orthorhombic AlOCl (aluminum oxychloride) (space group Pmmn)
functional: r2SCAN meta-GGA
ΔEf: -2.63 eV per atom
measured: formation enthalpy = -794.8 kJ/mol (powder, 298 K, solution calorimetry)